Sn3O4 (P21/c) by HSE06+D3(BJ) → calculated widest gap near the Fermi level 2.519 eV, calculated gap between filled and empty levels 2.519 eV [observed: Sn3O4 (P21/c): band gap = 2.61 eV (nanostructure, diffuse reflectance)]
RbICl (P-1), Rb-site Na, 1/10 substitution by r2SCAN → calculated widest gap near the Fermi level 2.211 eV, calculated gap between filled and empty levels 2.211 eV
Ga2Al3P3Sb2 (Cm), Ga-site Zn (site 1 of 2), 1/6 substitution by HSE06 → calculated widest gap near the Fermi level 1.093 eV, calculated gap between filled and empty levels 0.000 eV
Bi3O4Br (P4/mmm) by GW (G0W0 from HSE06) → calculated widest gap near the Fermi level 1.866 eV, calculated gap between filled and empty levels 1.866 eV
Ga4NPAs2 (P-4m2), neutral interstitial N, 32 atoms/cell by evGW0@r2SCAN → calculated widest gap near the Fermi level 0.777 eV, calculated gap between filled and empty levels 0.777 eV
Sn3Ge5Se5Te3 (Pm) by rVV10 → calculated widest gap near the Fermi level 0.533 eV, calculated gap between filled and empty levels 0.533 eV
NbVO5 (Pnma) by HSE06 → calculated widest gap near the Fermi level 3.345 eV, calculated gap between filled and empty levels 3.345 eV
YSc4InN6 (P-3m1), neutral missing Sc atom (site 2 of 2), 36 atoms/cell by HISS (remark: doubtful: the run may have ended in a false, metastable or unconverged electronic or spin state) → calculated widest gap near the Fermi level 1.400 eV
Sc2BiSbTe6 (Cm), neutral missing Te atom (site 4 of 6), 30 atoms/cell by r2SCAN+D3(BJ) → calculated widest gap near the Fermi level 0.788 eV, calculated gap between filled and empty levels 0.788 eV
BaSr2Mn2Si4O14 (C2), neutral missing Si atom (site 2 of 2), 46 atoms/cell by HSE06 (remark: doubtful) → calculated widest gap near the Fermi level 2.019 eV, calculated gap between filled and empty levels 2.019 eV, net spin moment of the cell 12 μB, largest spin moment on one atom 3.455 μB
CsPb2F5 (I4/mmm), F-site Cl (4-fold site), 1/20 substitution by DD-RSH-CAM → calculated widest gap near the Fermi level 6.137 eV, calculated gap between filled and empty levels 6.137 eV
Rb2Pt3S4 (Fmmm) by DD-RSH-CAM → calculated widest gap near the Fermi level 3.227 eV, calculated gap between filled and empty levels 3.227 eV
MgV2O6 (C2/c) by LC-ωPBE → calculated widest gap near the Fermi level 9.995 eV, calculated gap between filled and empty levels 9.995 eV
FeGa3 (P42/mnm), Sc substituting for Ga (2-fold site), 1 in 24 by HSE06 → calculated widest gap near the Fermi level 0.534 eV, calculated gap between filled and empty levels 0.534 eV
CsNiC2N2Br (I4/mmm) by DSH → calculated widest gap near the Fermi level 4.820 eV, calculated gap between filled and empty levels 4.820 eV, largest spin moment on one atom 1.807 μB
BaSr2AlO4F (I4/mcm), Al-site Ge, 1/4 substitution by DD-r2SCANH → calculated widest gap near the Fermi level 4.093 eV, calculated gap between filled and empty levels 2.564 eV, net spin moment of the cell 1 μB, largest spin moment on one atom 0.190 μB
Ca2HfPbO6 (P21/c), F substituting for O (site 1 of 3), 1 in 24 by HSE06 → calculated widest gap near the Fermi level 2.504 eV, calculated gap between filled and empty levels 0.000 eV
pyrochlore Gd2Sn2O7 by PBE0 → calculated widest gap near the Fermi level 5.198 eV, calculated gap between filled and empty levels 5.198 eV, largest spin moment on one atom 6.928 μB [observed: band gap = 4.9 eV (experimental value quoted from Pei et al.), ordered moment = 6 μB (pyrochlore, for Gd, 0.1 K, powder neutron diffraction)]
SnPt3S3Se5 (Pm) by r2SCAN+D3(BJ) → calculated widest gap near the Fermi level 0.469 eV, calculated gap between filled and empty levels 0.469 eV
Sn2Ge5Se2Te5 (Cm), neutral Sn antisite on the Ge site (site 4 of 5), 42 atoms/cell by r2SCAN → calculated widest gap near the Fermi level 0.490 eV, calculated gap between filled and empty levels 0.490 eV
CsCaSbBr6 (P312) by HSEsol → calculated widest gap near the Fermi level 3.837 eV, calculated gap between filled and empty levels 3.837 eV
InGa5Al2N8 (P-4m2) by r2SCAN+D4 → calculated widest gap near the Fermi level 2.347 eV, calculated gap between filled and empty levels 2.347 eV
MgMnBi2S4Br2 (C2/m), neutral missing Br atom, 30 atoms/cell by HSE06 (remark: not the ground state; doubtful: the moment doesn't fit the electron count, so bands are partly filled on this k-mesh) → calculated widest gap near the Fermi level 1.923 eV, calculated gap between filled and empty levels 0.000 eV, net spin moment of the cell 15 μB, largest spin moment on one atom 4.566 μB
Ruddlesden-Popper Ba2ZrO4, Zr-site vanadium, 1/5 substitution by HISS (remark: doubtful) → calculated widest gap near the Fermi level 4.487 eV